Simulation summary

Pb8SSe3Te4 in R-3m, no. 166
functional: HSE06
theoretical widest gap near the Fermi level: 0.927 eV
theoretical gap between filled and empty levels: 0.927 eV

Y3In3Ga2N8 in Pm, no. 6, neutral vacancy on the Ga sublattice (site 2 of 2), 32-atom simulation cell
functional: HSE06
theoretical widest gap near the Fermi level: 1.505 eV
theoretical gap between filled and empty levels: 1.505 eV
net spin moment of the cell: 3 μB
largest spin moment on one atom: 0.710 μB

ferroelectric orthorhombic hafnia, H atom occupying an O lattice site (4-fold site), on 1 of 16 sublattice sites
functional: AK13
theoretical widest gap near the Fermi level: 3.064 eV
theoretical gap between filled and empty levels: 1.431 eV
experiment: undoped HfO2 (amorphous): band gap = 5.7 eV (electron energy loss spectroscopy)

BeZn3SeTe3 in Cm, neutral Se vacancy, 32-atom cell
functional: HSE06
theoretical widest gap near the Fermi level: 1.960 eV
theoretical gap between filled and empty levels: 1.960 eV

La2Zr2O7 in Fd-3m, Sn substituting for Zr, 1 in 8
functional: LDA
theoretical widest gap near the Fermi level: 3.990 eV
theoretical gap between filled and empty levels: 3.990 eV

In2Ge2O7 in Fd-3m
functional: HSE06
theoretical widest gap near the Fermi level: 3.157 eV
theoretical gap between filled and empty levels: 3.157 eV
experiment: In2Ge2O7 (C2/m): band gap = 4.43 eV

layered perovskite NaLaTiO4, S atom occupying an O lattice site (5-fold site), x_S = 12.5%
functional: PBEsol
theoretical widest gap near the Fermi level: 1.266 eV
theoretical gap between filled and empty levels: 1.266 eV

KGa3 in F222, no. 22, Al atom occupying a Ga lattice site (5-fold site), on 1 of 18 sublattice sites
functional: r²SCAN+SOC
theoretical widest gap near the Fermi level: 0.361 eV
theoretical gap between filled and empty levels: 0.361 eV

SnSi5C6 in R3, no. 146, P atom occupying a C lattice site (site 2 of 4), on 1 of 24 sublattice sites
functional: r²SCAN
theoretical widest gap near the Fermi level: 2.580 eV
theoretical gap between filled and empty levels: 0.000 eV

copper aluminum ditelluride (CuAlTe2), neutral vacancy on the Te sublattice (site 1 of 2) in a sheet, 36-atom simulation cell
functional: HSE06
theoretical widest gap near the Fermi level: 1.828 eV
theoretical gap between filled and empty levels: 1.828 eV

nickel(II) oxide (NiO) in R-3m, no. 166, Ca atom occupying a Ni lattice site, on 1 of 14 sublattice sites
functional: HSE06
theoretical widest gap near the Fermi level: 4.514 eV
theoretical gap between filled and empty levels: 4.514 eV
net spin moment of the cell: 2 μB
largest spin moment on one atom: 1.696 μB
experiment: undoped NiO (R-3m): band gap = 4.0 eV (powder, O K-edge x-ray emission and absorption)

MgZn2Se2Te in P3m1, no. 156, neutral vacancy on the Se sublattice (site 2 of 4), 48-atom simulation cell
functional: PBEsol+D3
theoretical widest gap near the Fermi level: 0.824 eV
theoretical gap between filled and empty levels: 0.824 eV

Ba3SrNb2O9 in P-3m1, no. 164, Si atom occupying an O lattice site (6-fold site), on 1 of 18 sublattice sites
functional: r²SCAN+D3(BJ)
remark: doubtful: the moment doesn't fit the electron count, so bands are partly filled on this k-mesh
theoretical widest gap near the Fermi level: 0.658 eV
theoretical gap between filled and empty levels: 0.000 eV

ordered K0.8Na0.2At in R-3m, no. 166, neutral vacancy on the At sublattice (site 2 of 3), 30-atom simulation cell
functional: HSE06
theoretical widest gap near the Fermi level: 2.953 eV
theoretical gap between filled and empty levels: 0.000 eV

CuAsO4 in I-4, no. 82, Zn atom occupying a Cu lattice site, on 1 of 4 sublattice sites
functional: vdW-DF-cx
theoretical widest gap near the Fermi level: 2.631 eV
theoretical gap between filled and empty levels: 0.000 eV

Ga3AlN3P in R3m, no. 160, C atom occupying a N lattice site, on 1 of 12 sublattice sites
functional: r²SCAN
remark: doubtful
theoretical widest gap near the Fermi level: 0.221 eV